## RhAuPb4 (I422, No. 97), uniaxially strained by -1.6% along [110]
PBEsol results
unit-cell parameter a: 6.941 Å
unit-cell parameter c: 5.795 Å
calculated density: 13.43 g/cm³
nearest-neighbor distance averaged over all atoms: 2.953 Å
minimum first-shell distance around Au: 2.897 Å
d_max from Au to its first coordination shell: 3.000 Å

## Cs2RbYF6 (Fm-3m, No. 225)
PBE results
unit-cell parameter a: 9.798 Å
calculated density: 3.913 g/cm³
nearest-neighbor distance averaged over all atoms: 2.494 Å
experiment: a = 9.625 Å (diffraction)

## NbVN2 (P4/mmm, No. 123)
PBEsol results
unit-cell parameter a: 3.006 Å
unit-cell parameter c: 4.245 Å
calculated density: 7.440 g/cm³
nearest-neighbor distance averaged over all atoms: 2.122 Å

## CdZnTi2O6 (R3), -0.5% biaxial strain in the (0001) plane
PBEsol results
unit-cell parameter a: 5.135 Å
unit-cell parameter c: 14.29 Å
calculated density: 5.640 g/cm³
nearest-neighbor distance averaged over all atoms: 1.923 Å
minimum first-shell distance around Zn: 2.031 Å
d_max from Zn to its first coordination shell: 2.234 Å